| Crystal | Space group | Functional | Remark | Highest phonon wavenumber at q = 0 (without LO–TO splitting) [cm^-1] | experiment |
|---|---|---|---|---|---|
| orthorhombic Rb2MoO3(SeO3) | Pnma, #62 | r2SCAN meta-GGA | without LO-TO splitting | 949 | - |
| orthorhombic Pb2OClF | Cmme, #67 | r2SCAN meta-GGA | without LO-TO splitting | 453 | - |
| rhombohedral NaAsTe2 | R-3m, #166 | r2SCAN meta-GGA | without LO-TO splitting | 192 | - |
| tetragonal NaCuO | I4/mmm, #139 | r²SCAN+rVV10 | without LO-TO splitting | 612 | - |
| Li3BN2 | P42/mnm | HSE06 hybrid DFT | without LO-TO splitting | 1733 | - |
| tetragonal LiBI4 | I-4, #82 | r²SCAN+rVV10 | without LO-TO splitting | 506 | - |
| monoclinic K2MoO4 (potassium molybdate(VI)) | C2/m, #12 | r2SCAN meta-GGA | without LO-TO splitting | 910 | - |
| CuCl | Fm-3m | r2SCAN meta-GGA | without LO-TO splitting | 40 | CuCl (F-43m): highest zone-centre phonon 166 cm⁻¹ (4.2 K, inelastic neutron scattering) |
| trigonal YBiCu2S4 | P3m1, #156 | DFT (PBEsol) | without LO-TO splitting | 342 | - |
| HfTiF8 | Cmmm | r²SCAN+rVV10 | without LO-TO splitting | 699 | - |
| β-YDS | - | r2SCAN meta-GGA | without LO-TO splitting | 1081 | - |
| orthorhombic CsLaCdTe3 | Cmcm, #63 | r²SCAN+rVV10 | without LO-TO splitting | 161 | - |